How well do first-principles methods describe fluorite ZrO2?

### TO phonon
| source | value | notes |
|---|---|---|
| LDA | 264 cm⁻¹ | calculated |
| HSE06 | 254 cm⁻¹ | calculated |
| optB88-vdW | 238 cm⁻¹ | calculated |
| r2SCANh | 252 cm⁻¹ | calculated |
| PBE | 218 cm⁻¹ | calculated |
| HSE06+D3 | 276 cm⁻¹ | calculated |
| HSEsol | 271 cm⁻¹ | calculated |
| PBE+D3 | 237 cm⁻¹ | calculated |
| vdW-DF2 | 206 cm⁻¹ | calculated |
| PBEsol | 245 cm⁻¹ | calculated |
| r2SCAN | 243 cm⁻¹ | calculated |
| revPBE | 203 cm⁻¹ | calculated |
| r2SCAN+D4 | 248 cm⁻¹ | calculated |
| PBE0 | 254 cm⁻¹ | calculated |
| lab | 354 cm⁻¹ | fluorite |

### Density
| source | value | notes |
|---|---|---|
| LDA | 6.417 g/cm³ | calculated |
| PBE | 6.11 g/cm³ | calculated |
| HSE06 | 6.28 g/cm³ | calculated |
| r2SCAN | 6.209 g/cm³ | calculated |
| r2SCAN+rVV10 | 6.25 g/cm³ | calculated |
| PBEsol | 6.302 g/cm³ | calculated |
| lab | 5.89 g/cm³ | cubic, single crystal |
| lab | 6.09 g/cm³ | cubic fluorite |
| lab | 5.9 g/cm³ | cubic, stabilised with CaO |

### Volume
| source | value | notes |
|---|---|---|
| LDA | 10.58 Å³/atom | calculated |
| TPSS | 11.09 Å³/atom | calculated |
| PBEsol | 10.82 Å³/atom | calculated |
| PBE0 | 10.86 Å³/atom | calculated |
| PW91 | 11.04 Å³/atom | calculated |
| revPBE+D3 | 10.96 Å³/atom | calculated |
| PBE+D3 | 10.97 Å³/atom | calculated |
| PBE | 11.16 Å³/atom | calculated |
| r2SCAN+rVV10 | 10.92 Å³/atom | calculated |
| revTPSS | 11.04 Å³/atom | calculated |
| r2SCAN | 10.99 Å³/atom | calculated |
| HSE06 | 10.86 Å³/atom | calculated |
| r2SCANh | 10.91 Å³/atom | calculated |
| HSEsol | 10.65 Å³/atom | calculated |
| lab | 10.99 Å³/atom | diffraction |
| lab | 11.34 Å³/atom | diffraction |